crystal & space group & system & functional & remark & result & experimental value \\
\hline
tetragonal scandium vanadium thallium carbide Sc$_3$V$_3$Tl$_2$C$_2$ & P$\bar{4}$m2, no. 115 & - & DFT-LDA & - & total magnetic moment per atom 0.28 Bohr magnetons per atom & - \\
tetragonal copper(I) aluminate & P4mm, no. 99 & - & DFT (PBE) & - & lowest ω$_{opt}$(Γ) (< 0 if imaginary) -322.0 cm^-1 & - \\
orthorhombic In-Pb compound In$_3$Pb & Cmmm, no. 65 & - & r2SCAN meta-GGA & without LO-TO splitting & highest-frequency Γ mode without LO–TO splitting 100 cm^-1 & - \\
trigonal Al5 As3 Ga1 P3 & P3m1, no. 156 & at 1 GPa & r2SCAN meta-GGA & - & calculated direct gap E$_g$,dir 2.049 eV & - \\
ZrO2 & Pca21 & - & rigid-ion Morse (force field) & - & V/N 11.4 Å³ per atom & volume 11.28 Å³/atom (diffraction) \\
tetragonal ordered In$_{0.25}$Ga$_{0.25}$Al$_{0.5}$P & P$\bar{4}$m2, no. 115 & - & DFT (PBE) & - & density ρ 3.399 g cm⁻³; average distance from each atom to its closest neighbor 2.411 Å; lattice parameter a 3.969 Å; c-axis lattice parameter 11.24 Å; average of the 4 shortest interatomic distances from the P site 2.433 Å & - \\
monoclinic ordered In$_{0.25}$Ga$_{0.25}$Al$_{0.5}$N & Cm, no. 8 & ε_[010] = -1.2%, uniaxial & HSE06@PBE & - & calculated VBM–CBM gap 3.04 eV & - \\
zinc-blende boron monophosphide & F$\bar{4}$3m, no. 216 & - & DFT (PBE) & - & calculated direct gap E$_g$,dir 3.394 eV & BP (F-43m): smallest direct gap 4.25 eV (film, photo- and electroreflectance) \\